Simulation summary

Compound, Space group, Case, Method, Remark, Result, lab value
CuCd, Pm-3m, "+1.5% biaxial strain parallel to (001), zero out-of-plane strain", r2SCAN meta-GGA, -, lowest ω_opt(Γ) (< 0 if imaginary) 149.7 cm-1, -
MnP-type PdSi, Pnma, +1.5% biaxial strain in the (010) plane, PET-OMat-S (machine-learned potential), -, volume 15.1 Å³ per atom, unstrained PdSi (Pnma): volume 14.65 Å³/atom (diffraction)
fcc cobalt metal, -, -, DFT (PBE), -, Debye characteristic temperature from elastic data 501.9 K, Debye temperature 410 K (cubic)
Ba2HfZrO6, Fm-3m, biaxially strained by -2% in the (001) plane, DFT (PBE), -, reciprocal of the direction-averaged inverse hole effective mass 1.146 m₀, -
WMo2ReS8, Imm2, biaxially strained by +2.4% in the (010) plane, PBE+D3(BJ), -, distance from Mo to its farthest first-shell neighbor 2.416 angstrom; strain component in the direction normal to (010) -0.986 %, -
NaSr2SiI, P4mm, "+2% uniaxial strain along [001], other dimensions held", PET-OMat-S (machine-learned potential), without LO-TO splitting, highest optical phonon frequency at Γ 227 cm-1, -
In2AlP2As, P3m1, under 1 GPa pressure, DFT (PBE), -, volume strain ε_V -1.547 %, -
Al3AsSb2, P-4m2, -, DFT (PBE), -, C13 39.48 GPa; C33 83.03 GPa; C44 39.84 GPa, -
GeSi2, Imma, at 6 GPa, GW (G0W0 from PBEsol), -, computed energy band gap 0.84 eV, -
Sr2Cu2SiGe, Pmm2, biaxially strained by -1% in the (001) plane, DFT (PBE), -, electronic DOS in a window of about ±0.2 eV centered on the Fermi energy 0.591 states/eV per atom, -
NbVN2, P-6m2, -, DFT (PBEsol), doubtful: it includes the strain energy of another functional's geometry, ΔH_f -1.27 eV/atom, -
CuGaSi, P4/nmm, biaxially strained by -1.5% in the (001) plane, DFT (PBE), -, volume 16.2 Å³ per atom, -
Hf3ZrO8, P1, "[010], [001] shear strain component = +3%", SevenNet-l3i5 (machine-learned potential), -, strain energy 2.823 meV atom⁻¹; σ_shear 2.540 GPa, -
SnPtS2Se2, P2/m, -, HSE06 hybrid DFT, -, computed energy band gap 0.82 eV, -
FeNi2O4, Fd-3m, -, PBE+U, -, lattice parameter a 8.361 angstrom, -
Sc4InN5, R-3m, biaxially strained by -1.5% in the (0001) plane, DFT (PBEsol), -, lattice parameter a 3.150 angstrom; lattice parameter c 39.14 angstrom; crystal density 5.401 g/cm^3; average nearest-neighbor distance ⟨d_NN⟩ 2.228 angstrom; shortest N–neighbor distance in the first coordination shell 2.207 angstrom; distance from N to its farthest first-shell neighbor 2.286 angstrom, -
pilsenite (Bi4Te3), -, -, DFT (PBE), -, volume 36.0 Å³ per atom, volume 34.22 Å³/atom (diffraction)
SiGe, P6_3/mmc, -, DFT (PBEsol), -, crystal density 4.755 g/cm^3; average nearest-neighbor distance ⟨d_NN⟩ 2.601 angstrom; lattice parameter a 3.723 angstrom; lattice parameter c 5.862 angstrom; minimum distance from Si to any other atom 2.601 angstrom, -
CoPd, R-3m, -, DFT (PBE), -, lattice parameter a 2.684 angstrom; lattice parameter c 12.87 angstrom; crystal density 10.26 g/cm^3; average nearest-neighbor distance ⟨d_NN⟩ 2.646 angstrom, -
PtAuNi2Si2, P3m1, -, PET-OMat-S (machine-learned potential), -, volume 14.2 Å³ per atom, -
ZnSe, P63mc, on the lattice of ZnS, PBE0@PBE, -, computed energy band gap 3.67 eV, "unstrained ZnSe (wurtzite, P63mc): band gap 2.8 eV"
In2SbAs, P-4m2, -, PET-OMat-S (machine-learned potential), -, ΔH_f -0.16 eV/atom, -
Sn2GeSe6, P-31m, biaxially strained by -1.2% in the (0001) plane, rev-vdW-DF2, -, volume 25.1 Å³ per atom, -
Ni2GeO4 (nickel orthogermanate), Fd-3m, biaxially strained by +1.6% in the (001) plane, DFT (PBEsol), -, computed energy band gap 0.55 eV, -
PdNi2Sn, Fm-3m, -, DFT-LDA, -, electronic DOS in a window of about ±0.2 eV centered on the Fermi energy 0.586 states/eV per atom; average Fermi velocity 5.715 10⁵ m/s, -
Zn2SnGeO6, R3, biaxially strained by +2.25% in the (0001) plane, r2SCAN meta-GGA, -, lattice parameter a 5.274 angstrom; lattice parameter c 13.66 angstrom; crystal density 6.332 g/cm^3; average nearest-neighbor distance ⟨d_NN⟩ 1.966 angstrom; shortest Sn–neighbor distance in the first coordination shell 2.062 angstrom; distance from Sn to its farthest first-shell neighbor 2.119 angstrom, -
LaZn2, P6/mmm, -, DFT-LDA, -, electronic DOS in a window of about ±0.2 eV centered on the Fermi energy 0.750 states/eV per atom; average Fermi velocity 4.408 10⁵ m/s, -
NaPSSe, R3m, -, PET-OMAD-S+D3(BJ) (machine-learned potential), -, Hill-averaged shear modulus G_H 35.99 GPa; isotropic Young's modulus in the Voigt–Reuss–Hill (VRH) scheme 89.13 GPa; C11 116.5 GPa; C12 34.16 GPa; C13 30.93 GPa; C33 90.21 GPa, -
Mn2CoO3, P-3m1, -, DFT (PBE), -, electronic DOS in a window of about ±0.2 eV centered on the Fermi energy 0.733 states/eV per atom; spin polarization P close to the Fermi level -5.20 %; max. atomic spin moment m_s 4.002 μ_B, -
AgMnSi2O6, C2/c, -, PBE+U, -, volume 11.7 Å³ per atom, -
InGaN2, P-4m2, -, vdW-DF-C09, doubtful: it includes the strain energy of another functional's geometry, energy relative to the ordered R3m structure -27.85 meV atom⁻¹, -
Li3Cu3PAs, P3m1, -1% uniaxial strain along [1-100], DFT (PBEsol), -, electronic DOS in a window of about ±0.2 eV centered on the Fermi energy 0.067 states/eV per atom; strain energy 0.276 meV atom⁻¹; σ_uniaxial (tensile > 0) -0.888 GPa, -